Formula, Space group, Case, Method, Remark, K0 [GPa], experimental value
rock-salt scandium monocarbide, -, -, PET-MAD-S 1.6 (machine-learned potential), -, 159, -
Ge3C, "P-4m2, no. 115", -, PBEsol, -, 102, -
WZn3, "Pm-3m, no. 221", -, PBE, -, 169, -
B1 hafnium mononitride, -, -, optB86b-vdW, -, 283, "bulk modulus 306 GPa (rock salt, from single-crystal elastic constants)"
ordered Na0.5Li0.5YS2, "Cm, no. 8", -, SevenNet-l3i5 (machine-learned potential), -, 46, -
In6GaSb7, "R3m, no. 160", -, PET-OMAD-S (machine-learned potential), -, 43, -
Ga4InP3As2, Cm, -, PET-OMAD-S (machine-learned potential), -, 69, -
LuTaO4 (lutetium orthotantalate), "Cmmm, no. 65", -, MACE-MPA-0 (machine-learned potential), -, 182, -
CSi2, "Cm, no. 8", -, PET-MAD-S 1.6 (machine-learned potential), -, 145, -
B2 IrAl, -, -, rev-vdW-DF2, -, 230, -
cubic perovskite BZO, -, -, revPBE, -, 140, -
MgO (magnesia), -, -, PET-OMat-S (machine-learned potential), -, 153, "bulk modulus 160 GPa (NaCl-type cubic, powder, 300 K, synchrotron XRD in diamond-anvil cell)"
CdCo3O4, "Cm, no. 8", -, PET-OMat-S (machine-learned potential), not the ground state, 116, -
Li3SI, "R3, no. 146", -, PBE, -, 26, -
ordered CaZr0.5Hf0.5O3, "P4/mmm, no. 123", -, SevenNet-l3i5 (machine-learned potential), -, 163, -
ordered Hg0.25Zn0.75Se0.25S0.25Te0.5, "Cm, no. 8", -, PBE, -, 47, -
InGaSeTe, P-6m2, -, PBE+D3(BJ), -, 27, -
RuAsSb, "Pmn2_1, no. 31", -, PET-OMat-S (machine-learned potential), -, 128, -
RuTa3O8, "Cmmm, no. 65", -, PET-OMat-S (machine-learned potential), -, 229, -
ordered HgS0.25Se0.25Te0.5, "Pm, no. 6", -, Stillinger-Weber (force field), -, 49, -
Mn3Rh2Al3, "P-6m2, no. 187", -, SevenNet-0 (machine-learned potential), -, 138, -
TiAl3, Pm-3m, on the lattice of HfAl3, MACE-MPA-0 (machine-learned potential), -, 68, unstrained TiAl3 (I4/mmm): bulk modulus 97 GPa (ultrasonic pulse echo)
ordered Mg0.2Zn0.8S, "I-4m2, no. 119", -, PET-MAD-S 1.6 (machine-learned potential), -, 72, -
FeCo3B2, "Fmm2, no. 42", -, SevenNet-l3i5 (machine-learned potential), -, 240, -
InAl2As3, P3m1, -, PBEsol, -, 66, -
SrTiO3 (strontium titanium oxide), "Pm-3m, no. 221", on the lattice of SrZrO3, PBE, -, 71, "unstrained SrTiO3 (cubic perovskite, Pm-3m): bulk modulus 174.2 GPa (calculated from measured elastic constants)"
RbAu (rubidium auride), "Pm-3m, no. 221", -, r²SCAN+rVV10, -, 19, -
rock-salt CaO, Fm-3m, -, r²SCAN+D3(BJ), -, 121, "bulk modulus 114.7 GPa (lime, 298 K, adiabatic, from single-crystal constants)"
ordered SnS0.25Te0.75, "Pm, no. 6", -, SevenNet-l3i5 (machine-learned potential), -, 30, -
Pd2GeSi, Pmc21, -, SevenNet-0 (machine-learned potential), -, 123, -
Zn2Hg4S3Te3, P3m1, -, Stillinger-Weber (force field), -, 66, -
alpha-trimagnesium diantimonide, -, on the lattice of Mg3Bi2, BLYP+D3(BJ), -, 34, "unstrained Mg3Sb2 (trigonal CaAl2Si2-type, P-3m1): bulk modulus 38 GPa (300 K, equation of state fit to powder XRD)"